DFT results

Formula	Symmetry	System	Method	Remark	Result	measured
NV⁻ in diamond with back Si at (0, 0, +1)% strain, 0.8% ¹³C and 7% ²⁹Si	-	-	VASP (PBE) and PyCCE	-	contact coupling a of ¹³C at C1 102 MHz; nuclear memories per centre 0.295; Ramsey time T2* 2.97 µs; Hahn-echo time T2 1.23 ms	-
Cu2WS4	P-42m	-	r2SCAN+rVV10	-	density 4.85 g/cm³; energy above competing phases 46 meV/atom; cohesive energy 4.65 eV/atom	-
Ca on H-passivated 3-atomic-layer ZnS on GaP(110)	-	-	our DFT code (LDA)	-	electron barrier 0.921 eV; log10 of the density of mid-gap states 12.31 per eV and cm²	-
H2N–Si–NH–Si–OCH3 dimers at −1% strain	-	-	VASP (PBE, initial state)	-	O 1s shift 0.39 eV; Si 2p shift of the left atom 0.25 eV	-
VV⁰ in 3C-SiC with cap Ge and back Sn+Sn at (+1.2, −1, +0.5)% strain	-	-	VASP (PBE)	-	zero-field splitting D 1472 MHz; contact coupling a of ¹³C at C1 70.0 MHz; dipolar coupling b of ¹³C at C1 19.2 MHz	-
LiPt3B	P-62m	-	r2SCAN meta-GGA	-	density 15.52 g/cm³; cohesive energy 5.37 eV/atom; states at Fermi level 0.354 per eV per atom	-
lithium aluminum selenide Li3AlSe3	P1	-	r2SCAN+rVV10	-	formation energy -1.3 eV per atom	-
lithium magnesium chloride LiMgCl3	P-31m	-	r2SCAN+rVV10	-	formation energy -2.1 eV per atom	-
Pt5Si2	C2/c	-	r2SCAN meta-GGA	-	formation energy -0.5 eV per atom	-
intermetallic UGa2	P6/mmm	-	r2SCAN meta-GGA	-	formation energy -0.4 eV per atom	formation enthalpy = -121 kJ/mol, or -0.419 eV per atom (give or take 0.062, at 298 K, by liquid gallium solution calorimetry)
calcium mercury bromide Ca2HgBr6	R-3	-	rev-vdW-DF2	-	calculated band gap 2.2 eV	-
cation-first junction between In2PSb and underlying GaSb held at +1.2% strain	-	-	our DFT code (r2SCAN)	positive if it keeps its carrier in the second material	valence band offset 0.261 eV; conduction band offset -0.391 eV	-
BaTiRh	P4/nmm	-	r2SCAN meta-GGA	-	formation energy -0.4 eV per atom	-
barium rhenium osmium phosphide BaReOsP2	P4/nmm	-	DFT (PBE)	-	net magnetic moment 0.0 μB per atom	-
TiCuSn	P63mc	(0001) surface	r2SCAN meta-GGA	-	surface energy 1.4 J/m²	-
Si host + 1 Cu + 1 Si + 2 H (q = +1, config. 598463)	-	-	our DFT code (PBEsol)	-	energy from the start -0.47 eV	-
Nb-doped WSe2 (10^20.46 cm⁻³) grown at 1100 °C with an anion share of 0.6	-	-	our DFT code (r2SCAN)	-	log10 of the holes per cm³ 20.46; acceptor level 0.0823 eV; log10 of the solubility per cm³ 21.08; supersaturation -0.413 eV	-
HfO2: monoclinic HfO2 with 1 Ti and 2 H added, and 1 Hf removed, structure 37051a	-	-	r2SCAN meta-GGA	-	energy from the start -0.73 eV	-
potassium bismuth telluride KBi2Te4	R-3m	-	r2SCAN meta-GGA	-	density 6.33 g/cm³; cohesive energy 2.49 eV/atom; states at Fermi level 0.75 per eV per atom	-
BCRhTh	P4/nmm	-	r2SCAN meta-GGA	-	net magnetic moment 0.0 μB per atom	-
STF-type SiO2 at 310 K and 0.7 bar	-	20% Xe in Kr, emptied to 0.02 bar	VASP (rev-vdW-DF2)	-	working capacity 0.499 mmol/g; share released 69.3 %	-
xenotime-type AsO4Sc	-	-	r2SCAN meta-GGA	-	formation energy -2.5 eV per atom	-
Ce2N2Te	I4/mmm	-	r2SCAN meta-GGA	-	net magnetic moment 0.0 μB per atom	-
beryllium cobalt oxide BeCo2O4	P6_3mc	-	r2SCAN meta-GGA	-	bulk modulus 249 GPa	-
lithium tantalum nitride Li4TaN3	Ibca	-	HSE06 hybrid DFT	-	calculated band gap 3.8 eV	-
calcite-type BLuO3	-	-	r2SCAN meta-GGA	-	volume 11 Å³ per atom	volume = 11.31 Å³/atom (diffraction)
NaCl-type STh	-	-	r2SCAN meta-GGA	-	formation energy -2.0 eV per atom	formation enthalpy = -399.6 kJ/mol (cubic, 298 K)
CLaO	C2/m	compare: mixture	PBEsol against the same mixture	-	energy in PBEsol above the mixture of its competing phases 103 meV per atom	-
sodium barium molybdenum oxide NaBa2MoO6	Fm-3m	-	r2SCAN+U	-	net magnetic moment 0.1 μB per atom	-
O3Rh2(II)	-	(100) slab	r2SCAN meta-GGA	-	ionization potential 4.8 eV	-
barium cadmium arsenide Ba2CdAs2	Ibam	-	HSE06 hybrid DFT	-	calculated least direct gap 1.44 eV	-
YRhSi	Pnma	-	r2SCAN+rVV10	-	formation energy -1.1 eV per atom	-